Computed values

ScTa2Ru [Immm]
functional: GGA-PBEsol
V/N: 17.0 A^3/atom

monoclinic Co1 Ge4 Nb1 Ni3 W3 [Pm]
functional: r2SCAN+rVV10
V/N: 13.4 A^3/atom

In3WO3F3 [R3]
functional: LDA
V/N: 16.0 A^3/atom

monoclinic hafnium zirconium selenide (Hf$_{2}$Zr$_{3}$Se$_{10}$) [C2/m]
functional: rVV10
V/N: 25.9 A^3/atom

trigonal aluminum tin oxide (AlSnO$_{3}$) [P$\bar{3}$1m]
functional: r²SCAN
V/N: 13.8 A^3/atom

Pd6NiAl2 [Fmmm]
functional: r²SCAN
V/N: 14.0 A^3/atom

Al5P2AsSb2 [Imm2]
functional: HSE
V/N: 24.2 A^3/atom

tetragonal Ti-Ta-Ni-Al compound Ti$_{2}$TaNi$_{2}$Al$_{5}$ [P4/mbm]
functional: PET-OMat-S (machine-learned potential)
V/N: 15.0 A^3/atom

monoclinic Al2 La8 S3 Sb2 Se1 [C2/m]
functional: GGA-PBEsol
V/N: 28.7 A^3/atom

tetragonal rubidium palladium hydride (Rb$_{2}$PdH$_{4}$) [I4/mmm]
functional: PET-OMAD-S (machine-learned potential)
V/N: 20.5 A^3/atom
experiment: Rb2PdH4 (P42/mnm): volume 20.60 Å³/atom (diffraction)

monoclinic Y-Ni-Zn compound YNiZn$_{3}$ [P2$_{1}$/m]
functional: r²SCAN
V/N: 16.7 A^3/atom

Bi$_{2}$Ir [C2/m]
functional: MACE-MPA-0 (machine-learned potential)
V/N: 27.3 A^3/atom

Zr3Ni4Si4 [Immm]
functional: PET-OMat-S (machine-learned potential)
V/N: 14.4 A^3/atom

tetragonal magnesium nickel phosphide (MgNiP) [P4/nmm]
functional: MACE-MPA-0 (machine-learned potential)
V/N: 14.2 A^3/atom

orthorhombic Ag-Au compound Ag$_{5}$Au$_{3}$ [Pmm2]
functional: EAM (force field)
V/N: 16.9 A^3/atom

HfTa2Si2 [P4/mbm]
functional: GGA-PBEsol
V/N: 16.0 A^3/atom

rhombohedral hafnium tantalum molybdenum carbide (HfTa$_{2}$MoC$_{3}$) [R3m]
functional: SevenNet-l3i5 (machine-learned potential)
V/N: 12.7 A^3/atom

orthorhombic hafnium tantalum vanadium germanide (HfTaV$_{2}$Ge$_{2}$) [Cmcm]
functional: r²SCAN
V/N: 15.8 A^3/atom

TiWP2 [P-3m1]
functional: GGA-PBEsol
V/N: 14.4 A^3/atom

AlMo$_{2}$Nb$_{4}$Ta [P4/mmm]
functional: PET-OMat-S (machine-learned potential)
V/N: 17.4 A^3/atom

rhombohedral Sr-Ni-Ga compound Sr$_{3}$Ni$_{3}$Ga$_{4}$ [R3m]
functional: r²SCAN
V/N: 21.3 A^3/atom

monoclinic As1 Cr2 P1 S8 [Cm]
functional: LDA
V/N: 19.0 A^3/atom

trigonal Be1 Cd1 S1 Se1 [P3m1]
functional: HSE
V/N: 21.0 A^3/atom

tetragonal Rh-Co compound Rh$_{3}$Co$_{5}$ [I$\bar{4}$m2]
functional: PET-OMat-S (machine-learned potential)
V/N: 12.2 A^3/atom

ZrWO4 [I41/amd]
functional: r²SCAN
V/N: 10.4 A^3/atom

Li8Ba2Bi3Sb [Pm]
functional: GGA-PBEsol
V/N: 24.9 A^3/atom

tetragonal Ba-Sr-Ta-Ir compound Ba$_{3}$SrTa$_{4}$Ir$_{4}$ [I4mm]
functional: r²SCAN
V/N: 27.4 A^3/atom

rhombohedral N4 Pb1 Si3 Ti8 [R$\bar{3}$m]
functional: HISS
V/N: 12.8 A^3/atom

YLuAu6 [Pmm2]
functional: PET-OMat-S (machine-learned potential)
V/N: 19.7 A^3/atom

cubic calcium ruthenium hydride (Ca$_{2}$RuH$_{6}$) [Fm$\bar{3}$m]
functional: MACE-MPA-0 (machine-learned potential)
V/N: 10.5 A^3/atom

orthorhombic niobium gold carbide (Nb$_{2}$AuC) [Cmcm]
functional: r²SCAN
V/N: 15.0 A^3/atom

tetragonal Ir2 Mo1 Ni6 Rh6 W1 [I$\bar{4}$2m]
functional: GGA-PBEsol
V/N: 12.7 A^3/atom